DFT results

compound; space group; system; functional; result; measured
La2Te2S; R-3m; (0001) in-plane biaxial strain of +3%; HSE06+D3; "lattice constant a 4.604 angstrom; lattice parameter c 30.21 angstrom; ρ_calc 5.076 g/cc; mean nearest-neighbour distance 3.110 angstrom; shortest center-to-vertex distance in the La coordination polyhedron 3.097 angstrom; d_max from La to its first coordination shell 3.159 angstrom"; -
In2Se; Pnnm; -; DFT (r2SCAN); "lattice constant a 11.46 angstrom; b-axis length 15.41 angstrom; lattice parameter c 3.872 angstrom; ρ_calc 5.994 g/cc; mean nearest-neighbour distance 2.822 angstrom; shortest center-to-vertex distance in the Se coordination polyhedron 2.778 angstrom"; In2Se (phase not stated): density = 6.17 g/cm³
PtFeGe2O6; Cmmm; -; PBE+U; "lattice constant a 7.244 angstrom; b-axis length 10.01 angstrom; lattice parameter c 2.987 angstrom"; -
monoclinic Ag2CO3; -; +0.75% axial strain in the [100] direction; DFT (r2SCAN); "lattice constant a 3.198 angstrom; b-axis length 9.657 angstrom; lattice parameter c 4.889 angstrom; ρ_calc 6.077 g/cc; mean nearest-neighbour distance 1.599 angstrom; shortest center-to-vertex distance in the C coordination polyhedron 1.288 angstrom"; "Ag2CO3 (P21/m): a = 4.852, b = 9.549, c = 3.254 Å (295 K, synchrotron X-ray powder diffraction, on the paper's own axes); unstrained Ag2CO3 (P21/m): density = 6077 kg/m³ (298 K)"
Nb6V; R-3; (0001) in-plane biaxial strain of -0.75%; DFT (r2SCAN); "lattice constant a 12.10 angstrom; lattice parameter c 2.859 angstrom; ρ_calc 8.356 g/cc; mean nearest-neighbour distance 2.764 angstrom; shortest center-to-vertex distance in the Nb coordination polyhedron 2.764 angstrom; d_max from Nb to its first coordination shell 3.318 angstrom"; -
ordered Zr2Te2.5S0.5; C2/m; (010) in-plane biaxial strain of -1.5%; DFT (r2SCAN); "lattice constant a 17.28 angstrom; b-axis length 3.937 angstrom; lattice parameter c 7.891 angstrom; ρ_calc 6.554 g/cc; mean nearest-neighbour distance 2.724 angstrom; shortest center-to-vertex distance in the S coordination polyhedron 2.502 angstrom"; -
Ti6Fe5Al; Immm; pressure: 12 GPa; DFT (r2SCAN); "lattice constant a 4.123 angstrom; b-axis length 5.868 angstrom; lattice parameter c 12.37 angstrom; ρ_calc 6.587 g/cc; mean nearest-neighbour distance 2.500 angstrom; shortest center-to-vertex distance in the Fe coordination polyhedron 2.490 angstrom"; -
Pt2NiAgCo8; P2/m; -2% uniaxial strain along [010]; DFT-PBEsol; "lattice constant a 5.191 angstrom; b-axis length 3.491 angstrom; lattice parameter c 8.225 angstrom; ρ_calc 12.04 g/cc; mean nearest-neighbour distance 2.464 angstrom; shortest center-to-vertex distance in the Ag coordination polyhedron 2.595 angstrom"; -
Y4Au4SiGe3; Cm; -; DFT (r2SCAN); "lattice constant a 16.82 angstrom; b-axis length 4.382 angstrom; lattice parameter c 7.597 angstrom; ρ_calc 9.234 g/cc; mean nearest-neighbour distance 2.706 angstrom; lattice angle β of the conventional cell 116.8 degrees"; -
Pb4CdS3Se2; I4/mmm; -; hybrid DFT (HSE06); "lattice constant a 4.264 angstrom; lattice parameter c 29.65 angstrom; ρ_calc 7.363 g/cc; mean nearest-neighbour distance 2.753 angstrom; shortest center-to-vertex distance in the Se coordination polyhedron 2.685 angstrom; d_max from Se to its first coordination shell 3.323 angstrom"; -
LaInOSe2; Aem2; -; DFT-PBEsol; "lattice constant a 13.33 angstrom; b-axis length 5.774 angstrom; lattice parameter c 5.827 angstrom; ρ_calc 6.335 g/cc; mean nearest-neighbour distance 2.483 angstrom"; -
defect chalcopyrite MnGa2Se4; -; +0.5% axial strain in the [001] direction; hybrid DFT (HSE06); "lattice constant a 5.733 angstrom; lattice parameter c 10.91 angstrom; ρ_calc 4.726 g/cc; mean nearest-neighbour distance 2.444 angstrom; shortest center-to-vertex distance in the Ga coordination polyhedron 2.423 angstrom; d_max from Ga to its first coordination shell 2.424 angstrom"; unstrained MnGa2Se4 (defect chalcopyrite, I-4): a = 5.677, c = 10.761 Å
beta-GaS; -; -; HSE06+D3; "lattice constant a 3.584 angstrom; lattice parameter c 15.80 angstrom; ρ_calc 3.847 g/cc; mean nearest-neighbour distance 2.327 angstrom; shortest center-to-vertex distance in the S coordination polyhedron 2.327 angstrom; d_max from S to its first coordination shell 2.327 angstrom"; a = 3.586 Å (GaS type), density = 3.86 g/cm³ (hexagonal (lamellar))
FeCoNi6; Cmcm; -; DFT-PBEsol; "lattice constant a 4.918 angstrom; b-axis length 13.91 angstrom; lattice parameter c 4.916 angstrom; ρ_calc 9.224 g/cc; mean nearest-neighbour distance 2.440 angstrom; shortest center-to-vertex distance in the Ni coordination polyhedron 2.432 angstrom"; -
Ac2HfN2S2; I4/mmm; +3% axial strain in the [001] direction; hybrid DFT (HSE06); "lattice constant a 4.282 angstrom; lattice parameter c 15.58 angstrom; ρ_calc 8.428 g/cc; mean nearest-neighbour distance 2.485 angstrom; shortest center-to-vertex distance in the S coordination polyhedron 2.664 angstrom; d_max from S to its first coordination shell 2.664 angstrom"; -
ordered Ga0.5Al0.5N; Cm; (001) in-plane biaxial strain of -1.6%; DFT (r2SCAN); "lattice constant a 11.37 angstrom; b-axis length 3.095 angstrom; lattice parameter c 7.532 angstrom; ρ_calc 4.848 g/cc; mean nearest-neighbour distance 1.891 angstrom; shortest center-to-vertex distance in the Al coordination polyhedron 1.872 angstrom"; -